Calculated properties

1. BaCuPS4 (I-4): r2SCAN volume 26 Å³/atom
2. TaPd<sub>7</sub> (Fm-3m): r2SCAN volume 15 Å³/atom
3. ZnGa<sub>2</sub>S<sub>4</sub> (P-3m1): PET-OMat-S+D3(BJ) (machine-learned potential) volume 20 Å³/atom
4. Fe<sub>3</sub>O<sub>4</sub> (Cmcm), pressure: 5 GPa: PBEsol (remark: not the ground state; doubtful) volume 9 Å³/atom; vs measured: Fe3O4 (Fd-3m) at ambient pressure: volume = 10.58 Å³/atom (diffraction)
5. HfGeO<sub>4</sub> (I4<sub>1</sub>/amd): HSE06 volume 12 Å³/atom; vs measured: HfGeO4 (I41/a): volume = 10.34 Å³/atom (diffraction)
6. Hf<sub>3</sub>Sn (Pm-3m): OFR2 volume 21 Å³/atom
7. InGa7Se5S3 (P3m1): HSE06+D3 volume 24 Å³/atom
8. ordered HgSe<sub>0.75</sub>Te<sub>0.25</sub> (R3m), biaxial ε<sub>∥</sub> = -1%, (0001) plane: OFR2 volume 30 Å³/atom
9. ordered Hf<sub>0.5</sub>Ti<sub>0.5</sub>O<sub>2</sub> (P4/nmm): PBEsol volume 10 Å³/atom
10. Ga<sub>2</sub>Al<sub>4</sub>N<sub>3</sub>As<sub>3</sub> (P3m1): PBEsol volume 16 Å³/atom
11. DyMoO<sub>4</sub> (I4<sub>1</sub>/amd): MACE-MPA-0 (machine-learned potential) volume 15 Å³/atom
12. K2SrTa2O7 (I4/mmm), -2% uniaxial strain along [110]: PET-MAD-S 1.6 (machine-learned potential) volume 14 Å³/atom; vs measured: unstrained K2SrTa2O7 (I4/mmm): volume = 14.42 Å³/atom (diffraction)
13. LiCoFeO<sub>3</sub> (C2): rigid-ion Morse (force field) (remark: doubtful) volume 9 Å³/atom
14. Mn3Al5 (P4/mmm): PBEsol volume 13 Å³/atom
15. Co<sub>4</sub>CuAg (P4/mmm): mBEEF volume 12 Å³/atom
16. Au<sub>2</sub>Al<sub>3</sub>Zn (Pn-3m): MACE-MPA-0 (machine-learned potential) volume 19 Å³/atom
17. RbNa<sub>2</sub>Bi (Cmcm): MACE-MPA-0 (machine-learned potential) volume 42 Å³/atom
18. Mg<sub>3</sub>MnO<sub>4</sub> (Pmmm), biaxial ε<sub>∥</sub> = -1.6%, (010) plane: r2SCAN volume 10 Å³/atom
19. Li<sub>3</sub>TaO<sub>4</sub> (Pmma): PBEsol volume 10 Å³/atom; vs measured: Li3TaO4 (C2/c): volume = 9.43 Å³/atom (293 K, diffraction)
20. Mg<sub>3</sub>Pb<sub>4</sub>S<sub>7</sub> (R-3m), pressure: 6 GPa: PBEsol volume 20 Å³/atom
21. Ta3NbO6 (P-1), -2.4% uniaxial strain along [100]: r2SCAN volume 14 Å³/atom
22. ordered Cd<sub>0.75</sub>Hg<sub>0.25</sub>S (Amm2), biaxial ε<sub>∥</sub> = +1.5%, (010) plane: PBEsol volume 27 Å³/atom
23. NbMoSnC (P-3m1): r2SCAN volume 15 Å³/atom
24. Fe3Rh2PtNi2 (Cm): r2SCAN volume 13 Å³/atom
25. Pb<sub>6</sub>S<sub>5</sub>Se (C2/m), [100] axis strained uniaxially by -1.6%: PBEsol volume 26 Å³/atom
26. Mo<sub>3</sub>Ru<sub>3</sub>Ga<sub>2</sub> (R3m): HSE06 volume 14 Å³/atom
27. C<sub>7</sub>BrF<sub>4</sub>N (Pna2<sub>1</sub>), pressure: 4 GPa: PET-OMAD-S+D3(BJ) (machine-learned potential) volume 11 Å³/atom; vs measured: C7BrF4N (Pna21) at ambient pressure: volume = 14.34 Å³/atom (180 K, diffraction)
28. Zn<sub>2</sub>MnO<sub>3</sub> (P-3m1): PET-OMat-S (machine-learned potential) volume 11 Å³/atom
29. SmAuGe (Cmc2<sub>1</sub>): PET-OMat-S (machine-learned potential) volume 22 Å³/atom
30. ordered Ga<sub>0.625</sub>Al<sub>0.375</sub>P (Amm2), [001] axis strained uniaxially by -3%: r2SCAN volume 20 Å³/atom
31. chalcopyrite CuAlS<sub>2</sub> (I-42d), biaxial ε<sub>∥</sub> = -0.5%, (001) plane: PBEsol volume 18 Å³/atom; vs measured: unstrained CuAlS2 (I-42d): volume = 18.57 Å³/atom (diffraction)
32. Cd<sub>3</sub>STe<sub>2</sub> (Imm2), biaxial ε<sub>∥</sub> = -1%, (001) plane: SevenNet-l3i5 (machine-learned potential) volume 32 Å³/atom